We ran DSH on a neutral missing Sc atom in ScCrS3 (#148) (30-atom cell) and found that its calculated max. energy gap near E_F is 1.331 eV, its net spin magnetic moment per cell is 15 μB and its largest single-site spin moment (m_max) is 3.208 μB. We ran DSH on a neutral missing Cd atom (next to 2 S and 2 Se) in Cd3Zn3S4Se2 (#1) (36-atom cell) and found that its calculated max. energy gap near E_F is 1.626 eV, its net spin magnetic moment per cell is 1.999 μB and its largest single-site spin moment (m_max) is 0.463 μB. We ran DFT (PBEsol) on a neutral missing Cu atom in FrCuCl3 (#15) (30-atom cell) and found that its calculated max. energy gap near E_F is 3.561 eV and its calculated gap between the highest occupied and lowest unoccupied levels is 0.000 eV. When Se substituting for Te (site 1 of 2) in SrCa5Te6 (C2/m) (1 in 18) is calculated with HSE06 hybrid DFT, the calculated max. energy gap near E_F is 2.362 eV and the calculated gap between the highest occupied and lowest unoccupied levels is 2.362 eV. We ran r2SCAN meta-GGA on a neutral Sr interstitial in Sr2V2O7 (#2) (44-atom cell) (remark: doubtful) and found that its calculated max. energy gap near E_F is 2.373 eV. When Ga substituting for Cd (site 1 of 2) in BeCd3Te4 (I-42m) (1 in 15) is calculated with r2SCANh, the calculated max. energy gap near E_F is 1.091 eV, the net spin magnetic moment per cell is 1 μB and the largest single-site spin moment (m_max) is 0.205 μB. We ran HSE06 hybrid DFT on neutral Li in an interstitial position in CaInGaF6 (#149) (27-atom cell) and found that its calculated max. energy gap near E_F is 1.643 eV, its calculated gap between the highest occupied and lowest unoccupied levels is 1.423 eV, its net spin magnetic moment per cell is 1 μB and its largest single-site spin moment (m_max) is 0.130 μB. When S on the As site (site 1 of 2) in In4P3As (#156) (1 in 6) is calculated with HSE06 hybrid DFT, the calculated max. energy gap near E_F is 0.826 eV and the calculated gap between the highest occupied and lowest unoccupied levels is 0.000 eV. When Mg2CdZnO4 (Pm) is calculated with r2SCAN meta-GGA, the calculated max. energy gap near E_F is 1.673 eV and the calculated gap between the highest occupied and lowest unoccupied levels is 1.673 eV. We ran mTASK on Pb on the In site (site 2 of 7) in In7GaSe6S2 (#156) (1 in 21) (remark: doubtful) and found that its calculated max. energy gap near E_F is 0.637 eV. When P on the Se site (site 1 of 3) in SrHgGeSe4 (#40) (1 in 16) is calculated with DD-r2SCANH (remark: doubtful), the calculated max. energy gap near E_F is 1.167 eV and the calculated gap between the highest occupied and lowest unoccupied levels is 1.167 eV. When undoped SrHgGeSe4 (Ama2) is measured, the band gap is 2.42 eV (powder). When Pt substituting for Ta in Ba2LaTaO6 (R-3) (1 in 4) is calculated with HSE06 hybrid DFT, the calculated max. energy gap near E_F is 2.995 eV, the net spin magnetic moment per cell is 1 μB and the largest single-site spin moment (m_max) is 0.479 μB. We ran HSE06 hybrid DFT on Te on the I site in RaBiO2I (#63) (1 in 8) and found that its calculated max. energy gap near E_F is 2.097 eV, its calculated gap between the highest occupied and lowest unoccupied levels is 1.247 eV and its net spin magnetic moment per cell is 1 μB. When HfZrO4 (#109) is calculated with DFT (PBEsol), the calculated max. energy gap near E_F is 4.212 eV and the calculated gap between the highest occupied and lowest unoccupied levels is 4.212 eV. We ran DFT (PBEsol) on B substituting for In in chalcopyrite CuInS2 (I-42d) (1 in 8) and found that its calculated max. energy gap near E_F is 0.280 eV and its calculated gap between the highest occupied and lowest unoccupied levels is 0.280 eV. In the lab, undoped CuInS2 (tetragonal, I-42d) shows a band gap of 1.5 eV (direct). We ran HSE06 hybrid DFT on MgPb3Sn2Se6 (#156) and found that its calculated max. energy gap near E_F is 0.304 eV and its calculated gap between the highest occupied and lowest unoccupied levels is 0.304 eV. We ran r2SCAN+D3(BJ)-ATM on ZnTiNb2O8 (P2) and found that its calculated max. energy gap near E_F is 2.971 eV and its calculated gap between the highest occupied and lowest unoccupied levels is 2.971 eV. We ran DSH on Mg4Zn4S7Se (#6) and found that its calculated max. energy gap near E_F is 4.047 eV and its calculated gap between the highest occupied and lowest unoccupied levels is 4.047 eV. When N on the O site (6-fold site) in Ba2Lu2O5 (#123) (1 in 20) is calculated with HSE06 hybrid DFT, the calculated max. energy gap near E_F is 2.175 eV, the calculated gap between the highest occupied and lowest unoccupied levels is 1.165 eV, the net spin magnetic moment per cell is 1 μB and the largest single-site spin moment (m_max) is 0.515 μB. We ran RS-DDH on Se on the I site (site 2 of 4) in MoI3 (#59) (1 in 24) and found that its calculated max. energy gap near E_F is 1.413 eV, its calculated gap between the highest occupied and lowest unoccupied levels is 1.413 eV and its net spin magnetic moment per cell is 1 μB. We ran DFT (PBEsol) on Cd substituting for Zr in orthorhombic CaZrO3 (Pnma) (1 in 8) (remark: doubtful: the moment doesn't fit the electron count, so bands are partly filled on this k-mesh) and found that its calculated max. energy gap near E_F is 3.649 eV and its calculated gap between the highest occupied and lowest unoccupied levels is 0.000 eV. We ran DSH on neutral antisite Y on the In sublattice (site 1 of 2) in YSc3In2N6 (#156) (48-atom cell) and found that its calculated max. energy gap near E_F is 1.810 eV and its calculated gap between the highest occupied and lowest unoccupied levels is 1.810 eV. We ran DFT (PBEsol) on a neutral Pt-on-Hf antisite in a sheet of HfPtSe2Te2 (36-atom cell) and found that its calculated max. energy gap near E_F is 0.239 eV and its calculated gap between the highest occupied and lowest unoccupied levels is 0.239 eV. When a neutral Li vacancy in Na2Li2ZrO4 (C2/m) (27-atom cell) is calculated with SCAN+rVV10, the calculated max. energy gap near E_F is 3.899 eV and the calculated gap between the highest occupied and lowest unoccupied levels is 0.000 eV.